Simulation summary

| Crystal | Symmetry | Case | Method | Remark | Result | observed |
|---|---|---|---|---|---|---|
| Ag3Ba2YO6 | P4/mmm | pressurized to 12 GPa | r²SCAN | - | change in volume -10.04 % | - |
| C10H5Cl2NO2 | P-1 | pressurized to 3 GPa | rVV10 | doubtful: two programs disagree under rVV10 | hole mass (harmonic mean over directions) 3.907 m_e | - |
| ZrPbSc2O6 | R3 | - | SevenNet-l3i5+D3(BJ) (machine-learned potential) | - | elastic constant C44 50.93 GPa; Poisson's ratio (Hill average) 0.322; longitudinal speed of sound in a polycrystal 5.888 km/s; transverse speed of sound in a polycrystal 3.019 km/s; elastic Debye temperature 426.1 K | - |
| TcPb2O4 | I4/mmm | - | r²SCAN | - | density of states within about 0.2 eV of the Fermi level 0.282 states/eV per atom | - |
| Al6CuCoPt4 | I4/mmm | under biaxial strain of -1% in the (001) plane | GGA-PBEsol | - | theoretical band gap 0.00 eV | - |
| InRu4Zr5 | P4/mmm | - | r²SCAN | doubtful | density of states within about 0.2 eV of the Fermi level 0.325 states/eV per atom | - |
| AlFe2Mn | P4/mmm | - | GGA-PBEsol | - | net moment 1.47 μB/atom | AlFe2Mn (Fm-3m): saturation moment per atom 0.3425 μB (2 K, spontaneous magnetization) |
| ZrTaCSn | P-3m1 | - | r²SCAN | - | volume 16.9 Å³/atom | - |
| CdAu2GeS4 | Amm2 | - | MACE-MPA-0 (machine-learned potential) | doubtful: it relaxed to a cell whose proportions differ from the given one's by over 8% | energy of formation -0.14 eV/atom | - |
| W5As4 | I4/m | - | PET-OMAD-S (machine-learned potential) | - | volume 16.7 Å³/atom | - |
| ZnTiMg | P4/nmm | at the lattice parameters of MgHfZn | r²SCAN | - | mean distance to the nearest neighbour 2.814 Å; mean distance from the Ti site to its 13 nearest neighbours 2.971 Å | - |
| Pt2RhCo5 | P3m1 | - | r²SCAN | - | net moment 1.36 μB/atom | - |
| ZnPdLa2O6 | R-3 | - | WC | - | energy of formation -2.23 eV/atom | - |
| B2 tin telluride | - | pressurized to 2 GPa | HSEsol | - | volume 26.5 Å³/atom | SnTe (Fm-3m) at ambient pressure: volume 31.11 Å³/atom (diffraction) |
| Cu3Zr5 | P4/mmm | (001) in-plane biaxial strain of +1.5%, no out-of-plane cell relaxation | r²SCAN | - | reflectance at 589 nm 56.09 %; refractive index at 589 nm 3.114; extinction coefficient at 589 nm 3.383; refractive index at 193 nm 1.238; extinction coefficient at 193 nm 1.916 | - |
| Zr6RuGa2 | P-62m | - | HSE | - | bulk modulus 116 GPa | - |
| SnGe2SiS8 | P-4 | - | GGA-PBEsol | - | volume 24.1 Å³/atom | - |
| InSiO3 | P-31m | ε_[1-100] = -2%, uniaxial | DFT-LDA | - | mean electron mass 0.32 m_e | - |
| MgPd2Ga | Fm-3m | - | r²SCAN | - | volume 14.9 Å³/atom | - |
| CS2 | P42/mnm | - | DFT-LDA | - | bulk modulus 9 GPa | - |
| Cu2Au8Mn | C2/m | under biaxial strain of -1.5% in the (100) plane | GGA-PBEsol | - | density of states within about 0.4 eV of the Fermi level 0.314 states/eV per atom; spin polarisation near the Fermi level -7.95 %; largest spin moment on one atom 4.009 μB; energy relative to the unstrained cell 2.278 meV/atom; mean in-plane stress, positive in tension -1.504 GPa | - |
| Ga4CdAs4Se | Cm | at the lattice parameters of CdGa4P4Se | GGA-PBEsol | doubtful: it relaxed to a cell whose proportions differ from the given one's by over 8% | mean electron mass 0.06 m_e | - |
| Pt2Al | Pnma | +2.4% biaxial strain in the (010) plane, other dimensions held | PET-MAD-S 1.6 (machine-learned potential) | - | energy relative to the unstrained cell 18.59 meV/atom; mean in-plane stress, positive in tension 8.113 GPa | - |
| AlHg7 | Fm-3m | - | r2SCAN+SOC | - | volume 23.3 Å³/atom | - |